At the PET-OMat-S (machine-learned potential) level, Pb3Ge5 (Pm) shows a formation energy of 0.23 eV per atom.

At the rigid-ion Morse (force field) level, orthorhombic CaO6SrTi2 (Cmmm) (under biaxial strain of -1% in the (001) plane) shows a volume of 11.6 Å³ per atom.

At the WC level, orthorhombic MgSe3Zn2 (Imm2) (uniaxially strained by +4.5% along [001]) shows a volume of 24.5 Å³ per atom.

At the PET-MAD-S 1.6+D3(BJ) (machine-learned potential) level, rhombohedral SZO (R3m) shows a lowest optical phonon at the zone centre (negative if imaginary) of 25.66 cm⁻¹.

At the DFT-PBE level, cubic PbZrO3 (Pm-3m) (at 12 GPa) shows a volume of 13.7 Å³ per atom. Experiment gives PbZrO3 (Pbam) at ambient pressure a volume of 14.25 Å³/atom (300 K, diffraction).

According to DFT (LDA), cubic copper(I) oxide (Pn-3m) (under biaxial strain of +2.4% in the (110) plane) has an energy relative to the unstrained cell of 0.982 meV/atom and a mean in-plane stress, positive in tension of 0.621 GPa.

According to DFT-PBE, MgCoAu (Amm2) (at 2.5 GPa) has a net magnetic moment of 0.48 μB per atom.

At the DFT-PBEsol level, rhombohedral LuO3Y (R3c) shows a lattice constant a of 5.683 Å, a lattice constant c of 14.82 Å, a density of 7.494 g/cm³ and a mean distance to the nearest neighbour of 2.183 Å.

According to DFT (LDA), cubic InNa3 (Fm-3m) has a volume of 26.7 Å³ per atom.

At the MS2 level, rhombohedral AlGa2O6Sc (R3) (remark: doubtful) shows a hole mass (harmonic mean over directions) of 1.797 m_e.

According to PET-MAD-S 1.6 (machine-learned potential), Na2In2GeS6 (Cc) (+1.6% uniaxial strain along [001]) has an energy relative to the unstrained cell of 0.774 meV/atom and a uniaxial stress, positive in tension of 0.620 GPa.

At the DFT-r2SCAN level, orthorhombic CN3Ti4 (Pmmm) (external pressure of 3 GPa) shows a density of states within about 0.4 eV of the Fermi level of 0.356 states/eV per atom.